First-principles data

Task: estimate the GGA-PBEsol result for cubic Ag2O in Pn-3m (-1.5% biaxial strain in the (001) plane, other dimensions held).
Answer: frequency of the lowest Γ-point optical mode (negative values denote imaginary frequencies) 42.64 cm^-1

Task: estimate the MACE-MPA-0 (machine-learned potential) result for Fe1 Mg1 O3 in R-3.
Answer: volume 10.6 Å3/atom

Q: What does LAK give for Ge2 Pb1 Sn1 in Pmn2_1 (-1% biaxial strain in the (001) plane)?
A: The near-Fermi-level density of states (DOS, window half-width ≈ 0.2 eV) is 0.051 states/eV per atom.

Q: What does r²SCAN+rVV10 give for SnPBr in P3m1?
A: The me* is 0.42 m₀.

Task: estimate the GGA-PBE result for Ni1 Pd2 Sn2 in I4_1/amd.
Answer: lattice parameter a 4.161 Å and lattice parameter c 20.71 Å

Task: estimate the GGA-PBE result for O6 Pb1 Sr1 Ti2 in P4/mmm.
Answer: volume 12.4 Å3/atom

Q: What does GGA-PBE give for Al2 In1 N4 Sc1 in P3m1 (at 9 GPa)?
A: The frequency of the lowest Γ-point optical mode (negative values denote imaginary frequencies) is 77.49 cm^-1 and the ⟨ε∞⟩ is 5.746.

Task: estimate the PBE+D3(BJ) result for Cd2 Cl3 P3 Zr2 in C2/m (+2% uniaxial strain along [001]).
Answer: calculated band gap Eg 0.75 eV

Task: estimate the GGA-PBE result for KFeBiTaO6 in P4mm.
Answer: volumetric mass density 5.883 g/cm3, average nearest-neighbor distance 2.079 Å, lattice parameter a 3.851 Å, lattice parameter c 11.05 Å and average Fe-site bond length (12 nearest neighbors) 2.847 Å

Q: What does GGA-PBEsol give for Lu2 Zn17 in R-3m (+0.8% biaxial strain in the (0001) plane)?
A: The volume is 15.1 Å3/atom.
Experimentally, unstrained Lu2 Zn17 (R-3m) has a volume of 15.85 Å³/atom (diffraction).

Q: What does GGA-PBEsol give for Pt1 Ru1 in P4/mmm (+0.8% biaxial strain in the (001) plane)?
A: The volume is 14.2 Å3/atom.

Task: estimate the HSE06@PBE result for a nanosheet of In4 S2 Se1 Te1.
Answer: calculated band gap Eg 2.03 eV

Q: What does r²SCAN give for Nb1 O6 Sr2 Zr1 in P4/mmm?
A: The near-Fermi-level density of states (DOS, window half-width ≈ 0.2 eV) is 0.214 states/eV per atom.

Task: estimate the MACE-MPA-0 (machine-learned potential) result for Al1 Ba2 O6 Os1 in Fm-3m (remark: not the ground state).
Answer: VRH shear modulus G 74.22 GPa, VRH-averaged elastic modulus E 192.0 GPa, stiffness matrix element C11 219.9 GPa, stiffness matrix element C12 122.3 GPa, stiffness matrix element C44 98.39 GPa and VRH Poisson's ratio 0.293

Task: estimate the GGA-PBE result for fluorite MgF2 in Fm-3m (-3% uniaxial strain along [110], other dimensions held).
Answer: calculated smallest valence-to-conduction band gap at the same k-point 6.962 eV
Measurements on unstrained MgF2 (P42/mnm) find a band gap of 12.0 eV.

Task: estimate the GGA-PBEsol result for cubic BaTiO3 (+1.2% biaxial strain in the (001) plane).
Answer: me* 0.58 m₀
When unstrained BaTiO3 (P4mm) is measured, the electron mass is 6.5 m_e.

Task: estimate the GGA-PBE result for Ce1 Si1 in Pnma.
Answer: volume 23.3 Å3/atom
Experiment gives Ce1 Si1 (Pnma) a volume of 24.42 Å³/atom (diffraction).

Q: What does PBE0@PBE give for bayerite H3AlO3 (-1% biaxial strain in the (100) plane)?
A: The calculated band gap Eg is 8.34 eV.

Q: What does GGA-PBE give for O4 Rh1 Sr2 in I4/mmm?
A: The volume is 14.0 Å3/atom.

Task: estimate the PBE+D3(BJ) result for Au3 In2 in P-3m1.
Answer: near-Fermi-level density of states (DOS, window half-width ≈ 0.2 eV) 0.266 states/eV per atom

Q: What does r²SCAN give for Ge1 Mg1 N4 Si1 Sn1 in Cm (+1% biaxial strain in the (001) plane)?
A: The me* is 0.62 m₀.

Q: What does GGA-PBE give for Ti3Nb2N5 in R-3m (-3.6% biaxial strain in the (10-10) plane)?
A: The strain component in the direction normal to (10-10) is 3.074 %.

Task: estimate the r²SCAN+rVV10 result for CaOsO3 in I4/mcm.
Answer: near-Fermi-level density of states (DOS, window half-width ≈ 0.2 eV) 0.511 states/eV per atom

Q: What does GGA-PBE give for VO in R-3m (+1% uniaxial strain along [0001], other dimensions held)?
A: The largest on-site spin moment is 1.909 μB, the E_strained − E_unstrained is 0.521 meV atom⁻¹ and the uniaxial stress (tension positive) is 2.213 GPa.